{"formula": "CdZn3S3Se", "sg": "Cm", "xc": "LDA", "atomic volume [Å^3/atom]": 21}
{"formula": "Zr2WTiO8", "sg": "Pm, #6", "xc": "PBEsol", "atomic volume [Å^3/atom]": 12}
{"formula": "LaLuO3 (lanthanum lutetium oxide)", "sg": "C2/m, #12", "case": "-0.75% uniaxial strain along [010]", "xc": "PBE", "cell length a [Å]": 13.49, "b [Å]": 3.812, "lattice parameter c [Å]": 6.465, "mass per unit volume [g/cm^3]": 8.114, "average nearest-neighbor distance [Å]": 2.257, "shortest Lu–neighbor distance in the first coordination shell [Å]": 2.103}
{"formula": "ilmenite zinc tin trioxide", "xc": "PBE", "enthalpy of formation [eV per atom]": -1.5}
{"formula": "ZrMoN2", "sg": "P3m1, #156", "case": "+1.12% shear strain between [0001] and [1-100]", "xc": "LDA", "DOS near E_F (about ±0.4 eV) [states/eV per atom]": 0.424}
{"formula": "PbSi4Ge5", "sg": "Imm2", "xc": "PBE", "atomic volume [Å^3/atom]": 24}
{"formula": "CoNiSSe", "sg": "P-6m2, #187", "xc": "PBE", "atomic volume [Å^3/atom]": 14}
{"formula": "Ni5Cd4Ga", "sg": "P4/m, #83", "case": "on the lattice of Ni5Zn4Ga", "xc": "PBE", "DOS near E_F (about ±0.2 eV) [states/eV per atom]": 0.499}
{"formula": "Ba4Al2TaNbO12", "sg": "I4/mmm, #139", "xc": "MACE-MPA-0 (machine-learned potential)", "elastic tensor component C44 [GPa]": 111.3}
{"formula": "MgCd2ZnS4", "sg": "P3m1, #156", "case": "P3m1 order with 30% unlike pairs", "xc": "MACE-MPA-0 (machine-learned potential)", "atomic volume [Å^3/atom]": 24}
{"formula": "Al4Te2SeS", "sg": "P3m1, #156", "case": "-1% uniaxial strain along [1-100]", "xc": "PBE+D3(BJ)", "direction-averaged hole mass m_h (harmonic mean) [mₑ]": 0.319, "energy difference ΔE with respect to the unstrained lattice [meV/atom]": 0.661, "uniaxial stress (tension positive) [GPa]": -0.771}
{"formula": "tetragonal dimolybdenum nitride", "case": "+1.5% uniaxial strain along [100]", "xc": "PBEsol", "lattice parameter c [Å]": 7.897, "mass per unit volume [g/cm^3]": 9.641, "average nearest-neighbor distance [Å]": 2.065, "shortest N–neighbor distance in the first coordination shell [Å]": 2.063, "longest N–neighbour distance in the first coordination sphere [Å]": 2.138, "mean ε_trans [%]": -0.404, "observed": "unstrained Mo2N (tetragonal, I41/amd): a = 4.21, c = 8.06 Å; unstrained Mo2N (β, tetragonal, I41/amd): density = 9.3 g/cm³"}
{"formula": "Pb2SnHfO6", "sg": "P4mm, #99", "xc": "SCAN", "remark": "doubtful: it includes the strain energy of another functional's geometry", "enthalpy of formation [eV per atom]": -2.2}
{"formula": "c-boron monoarsenide", "xc": "PBEsol", "remark": "without LO-TO splitting", "top zone-centre optical mode [cm^-1]": 693, "observed": "highest zone-centre phonon = 697.7 cm⁻¹ (zinc blende, single crystal, Raman spectroscopy)"}
{"formula": "Ru3Pd2Ge2Si3", "sg": "Cmmm, #65", "case": "at 3 GPa", "xc": "WC", "computed electronic band gap [eV]": 0.0}
{"formula": "InGaN2", "sg": "P3m1, #156", "case": "+2% biaxial strain in the (0001) plane", "xc": "PBE", "energy difference ΔE with respect to the unstrained lattice [meV/atom]": 9.056, "mean biaxial stress (tension positive) [GPa]": 5.183}